With DFT (PBE), we obtain for ordered Hf₀.₅Ti₀.₅O₂ in I4̄m2, No. 119 a unit-cell parameter a of 3.911 angstrom, a c lattice constant of 10.15 angstrom, a volumetric mass density of 6.213 g/cm3, an average nearest-neighbor distance of 1.997 angstrom and a mean Ti–neighbor distance (6 nearest neighbors) of 1.992 angstrom. Experimentally, Hf0.5Ti0.5O2 (Pbcn) has a density of 7.21 g/cm³.

Calculations on a two-dimensional crystal of ordered ZrSeTe₀.₂₅S₀.₇₅ with DFT (PBEsol) (remark: doubtful: the cell and its end members may not have kept one structure) yield an alloy formation energy referenced to the corresponding ZrSeTe and ZrSeS sheets of 5.324 meV atom⁻¹.

Calculations on a H_O center (site 6 of 6) in NbO₅Ta in P2/m, No. 10 (5% H substitution) with DFT (PBE) yield a unit-cell parameter a of 5.803 angstrom, a b of 3.602 angstrom, a c lattice constant of 11.93 angstrom, an average distance from the dopant site to its 2 nearest neighbors of 2.013 angstrom and a change in average atomic volume of -0.249 %.

Calculations on ordered Ga₀.₂₅Al₀.₇₅As in Cc, No. 9 with DFT (PBEsol) yield an average volume per atom of 22.9 Å³ per atom.

With DFT (PBE), we obtain for ordered GaSb₀.₆P₀.₂As₀.₂ in P1, No. 1 a mean Sb–neighbor distance (4 nearest neighbors) of 2.673 angstrom.

Calculations on the (010) surface of In2GaAs3 in Cc (12.6 Å film) with vdW-DF-C09 (remark: doubtful: it includes the strain energy of another functional's geometry) yield a γ_surf of 0.70 J/m^2.

With optB88-vdW, we obtain for AsCs₂PZr in Immm, No. 71 an average DOS within approximately ±0.2 eV of the Fermi level of 1.161 states/eV per atom.

With PET-OMAD-S (machine-learned potential), we obtain for a two-dimensional crystal of ordered Sn₀.₅Ge₀.₅Sb₂Se₄ an E_form of -0.26 eV atom⁻¹.

Calculations on the rock-salt NZr(0 0 1) surface in Fm3̄m, No. 225 (9.1 Å thick film) with r2SCAN+SOC yield a computed bandgap energy of 0.00 eV. Experiment gives bulk NZr (Fm-3m) a band gap of 0 eV (a metal, no gap).

Calculations on B substituting for Si in Sn2Ge5Si in P3m1 (1 in 4) with DFT (r2SCAN) (remark: doubtful) yield a ΔE_sub of 0.76 eV.

With DFT (PBEsol), we obtain for Al₃NiPt in P3m1, No. 156 (remark: doubtful: it includes the strain energy of another functional's geometry) an E_form of -0.77 eV atom⁻¹.

With DFT (PBE), we obtain for the AgBiO₂(1 1 0) surface in Pmc2₁, No. 26 (7.0 Å thick film) a γ_surf of 0.08 J/m^2.

With PBE+D3(BJ), we obtain for a two-dimensional crystal of Te₄TiV in P2/m, No. 10 (number of layers: 2) an electron work function of 4.78 eV.

With DFT (PBE), we obtain for a neutral Ni_Co center in CoCuNi in P3m1, No. 156 (27 atoms per supercell, pure elements as reference) an energy of formation of -0.12 eV.

With revTPSS, we obtain for a Pd_Cu center in Al₆Cu₂Ru in P3̄m1, No. 164 (substitution level 1/8) an average DOS within approximately ±0.4 eV of the Fermi level of 0.383 states/eV per atom.

With r2SCAN+rVV10, we obtain for the orthorhombic AgInS₂(1 0 0) surface (10.5 Å thick film) a γ_surf of 0.55 J/m^2.

With PET-MAD-S 1.6 (machine-learned potential), we obtain for a neutral Si-on-W antisite in W2MoSi6 in Fmmm (27-atom cell, from the pure elements) an energy of formation of 4.63 eV.

With DFT (PBEsol), we obtain for NiRh₄Y in Cmmm, No. 65 a volumetric mass density of 9.898 g/cm3, an average nearest-neighbor distance of 2.572 angstrom, a unit-cell parameter a of 5.181 angstrom, a b of 8.575 angstrom, a c lattice constant of 4.223 angstrom and a mean Ni–neighbor distance (6 nearest neighbors) of 2.503 angstrom.

Calculations on the ordered Cd₀.₅Hg₀.₅Te(112̄0) surface in P3m1, No. 156 (11.7 Å thick film) with DFT (PBE) yield a CBM depth below vacuum of 4.27 eV.

With DFT (r2SCAN), we obtain for the CrN₃Sr₃(0001) surface in P6₃/m, No. 176 (5.2 Å thick film) a computed bandgap energy of 0.50 eV.

Calculations on the ordered Cd₀.₅Hg₀.₅S₀.₅Se₀.₅(112̄0) surface in P3m1, No. 156 (4.2 Å thick film) with DFT-LDA yield an ionization energy of 5.88 eV.

With rev-vdW-DF2, we obtain for a neutral W_Se center (site 1 of 3) in SSe₃TaW in P3m1, No. 156 (24-atom supercell) an average outward breathing displacement of the defect's nearest neighbours of -0.171 angstrom and a displacement d_max of the most displaced host atom of 0.183 angstrom.

Calculations on Se₂SnZn in R3m, No. 160 with rev-vdW-DF2 (remark: doubtful) yield an electron band mass of 0.32 m₀.

Calculations on the (010) surface of Cd4S2SeTe in Cm (6.4 Å film) with DFT (PBEsol) yield a CBM depth below vacuum of 3.98 eV.